compound & symmetry & case & functional & computed Eg [eV] & measured \\
\hline
Hf3Si2 & P4/mbm & -3% biaxial strain in the (110) plane, other dimensions held & HSE03 & 0.00 & - \\
ordered Mo₀.₅W₀.₅S₃ & P4cc, no. 103 & - & HSE06+D3 & 1.83 & - \\
NaMg₄As₃ & R-3m, no. 166 & - & optB86b-vdW & 0.87 & - \\
ordered Mg₀.₆Cd₀.₄O & Immm, no. 71 & on the lattice of Mg3Zn2O5 & PBEsol & 1.82 & - \\
CsKPdCl4 & Pmmm & - & HSE06 & 3.24 & - \\
KBaP & F-43m, no. 216 & - & PBEsol+D3(BJ) & 1.20 & - \\
NaBaBO₃ & C2/m, no. 12 & - & DD-r²SCANH+SOC & 7.40 & - \\
SrHN & Cmcm, no. 63 & - & CAM-B3LYP & 5.40 & - \\
SrPbZn₂O₂S₂ & P3m1, no. 156 & - & HSE03 & 3.13 & - \\
MgCu2HfTe4 & I-42m & -1% biaxial strain in the (001) plane & vdW-DF3-opt2 & 0.81 & - \\
MgScCu₂ & Fm-3m, no. 225 & +2% biaxial strain in the (111) plane & HSE06 & 0.00 & - \\
In₃Al₃Sb₂As₄ & P3m1, no. 156 & -3% biaxial strain in the (11-20) plane, other dimensions held & DSH & 1.24 & - \\
PbGeSTe & Cm & - & r²SCANh & 0.92 & - \\
CN & Pnnm & -4.5% biaxial strain in the (010) plane & optB88-vdW & 4.04 & - \\
Na₂SiSO₆ & R3, no. 146 & - & HSE06 & 6.23 & - \\
MgZnO2 & P4/mmm & at 10 GPa & HSE06 & 3.66 & MgZnO2 (alloy, P63mc): band gap 4.5 eV (film) \\
Mg₂ZnO₃ & P-6m2, no. 187 & +2% biaxial strain in the (0001) plane & HSE06 & 3.45 & - \\
InGaS₂Se & Cmc2₁, no. 36 & -2.25% uniaxial strain along [010] & HSE06+D3(BJ) & 2.35 & - \\
VW₂CN₂ & C2, no. 5 & at 5 GPa & HSE06 & 0.00 & - \\
LuPt₂Si₂ & I4/mmm, no. 139 & - & HSEsol & 0.00 & - \\
HgGa4Sb4Te & R3m & +2% uniaxial strain along [11-20], other dimensions held & HSE06 & 0.33 & - \\
SrZnCdF₆ & P312, no. 149 & - & evGW0@r²SCAN & 8.58 & - \\
LiTaO3 & P-1 & - & DD-r²SCANH & 7.21 & LiTaO3 (R3c): band gap 4.71 eV (UV absorption edge) \\
Zr₂Se & Cmcm, no. 63 & - & HSE06 & 0.00 & - \\
Co4N & Pm-3m & - & vdW-DF-cx & 0.00 & - \\
ordered Mg₀.₇₅Cd₀.₂₅O & Cmmm, no. 65 & - & BEEF-vdW & 2.34 & - \\
HfCoNiSi₃ & R3m, no. 160 & at 2 GPa & HSE06 & 0.00 & - \\
perovskite LaInO₃ & - & - & LDA & 2.79 & - \\
VS₂ & P6₃mc, no. 186 & - & TM & 0.00 & - \\
AgNiZn₂ & P4/mmm, no. 123 & - & HSE03 & 0.00 & - \\
spinel CdIn2O4 & Fd-3m & -2.4% biaxial strain in the (111) plane & r2SCAN & 1.59 & - \\
CdIn₂SiO₆ & R3, no. 146 & - & HSE06 & 3.03 & - \\